Compound & Symmetry & System & Theory & Remark & Result & measured \\
\hline
beta-NiZn & Pm-3m & - & AM05 & doubtful: the average over energy may be far from the value at the Fermi level itself, and can even change the other way & DOS near E$_F$ (about ±0.4 eV) 0.504 states/eV per atom & - \\
Hf$_3$CrN$_4$ & #221 & in the Hf$_3$TiN$_4$ lattice & r2SCAN & - & bulk modulus B$_0$ 274 GPa & - \\
Mg$_2$PBr & #187 & - & revTPSS & - & cell volume per atom 25 Å³ per atom & - \\
Li$_2$CoOF$_3$ & #12 & - & PBE+U & - & enthalpy of formation -2.5 eV per atom & - \\
Ti$_4$VCN$_4$ & #71 & - & GFN1-xTB (tight binding) & - & cell volume per atom 9 Å³ per atom & - \\
BiRuO$_3$ & #160 & - & PBE & - & net spin moment 0.2 μB/atom & - \\
SnSi$_5$C$_2$Ge$_4$ & #6 & - & PET-OMAD-S (machine-learned potential) & - & wavenumber of the lowest-lying optical phonon at the Brillouin zone centre (negative if imaginary) 48.65 cm-1 & - \\
eta-Cu$_2$In & - & - & vdW-DF & - & DOS near E$_F$ (about ±0.2 eV) 0.198 states/eV per atom & - \\
EuCu$_4$Ga$_2$ & #140 & - & PBE+U & - & a-axis lattice constant 7.852 Å; unit-cell parameter c 7.563 Å & - \\
Y$_3$TaO$_7$ & #67 & - & PBE & - & enthalpy of formation -3.2 eV per atom & - \\
wurtzite ZnS & - & (0001) biaxial strain, ε$_∥$ = -1.5%, ε$_⊥$ = 0 & SCAN & - & E(ε) − E(0) 6.421 meV/atom; mean in-plane stress (negative in compression) -3.144 GPa & - \\
Mn2Sb & P4/nmm & +4.5% shear strain between [001] and [110] & LDA & not the ground state & net spin moment 1.5 μB/atom & unstrained Mn2Sb (P4/nmm): saturation moment per atom = 0.553 μB (polycrystal, SQUID magnetometry) \\
Cs2PdF6 & Fm-3m & -1% uniaxial strain along [111] & r2SCAN & - & E(ε) − E(0) 0.237 meV/atom; axial stress under uniaxial loading (tensile positive) -0.214 GPa & - \\
GeGa2Te4 & R-3m & - & HSE06 & - & computed band gap 0.0 eV & - \\
ZrNF & #216 & - & PBEsol & - & wavenumber of the lowest-lying optical phonon at the Brillouin zone centre (negative if imaginary) 258.6 cm-1; orientationally averaged electronic relative permittivity ε$_r$,∞ 6.832; mean long-wavelength refractive index 2.614; n$_e$ − n$_o$ 0.000 & - \\
HfReS$_2$Se$_2$ & #156 & in the MoReS$_2$Se$_2$ lattice & PBEsol & - & computed band gap 0.0 eV & - \\